PBEsol predicts that cubic Cu3NbO4 (P-43m, #215) (remark: without LO-TO splitting) has a highest optical phonon frequency at Γ of 692 cm^-1.
PBEsol gives monoclinic GaAlN2 (Cm, #8) a minimum distance from Ga to any other atom of 1.931 Å.
PBE gives a freestanding sheet of CuFeCl4 a magnetization M of 0.83 μB per atom.
PBE predicts that tetragonal CrN (I4/mmm, #139) (under uniaxial strain of -0.8% in the [110] direction) has a magnetization M of 0.00 μB per atom.
HSE06@PBE predicts that rhombohedral CaCN2 (R-3m, #166) has a calculated min. direct gap of 5.531 eV.
SCAN predicts that rock-salt SnS (Fm-3m, #225) has a cell volume per atom of 24.4 Å³ per atom. Measurements on SnS (Fm-3m) find a volume of 24.39 Å³/atom (diffraction).
LDA gives ScBi (Fm-3m) (on the lattice of ScSb) a C44 of 20.75 GPa.
SevenNet-0 (machine-learned potential) gives orthorhombic BaSrRu2O6 (Imm2, #44) (remark: without LO-TO splitting) a highest optical phonon frequency at Γ of 518 cm^-1.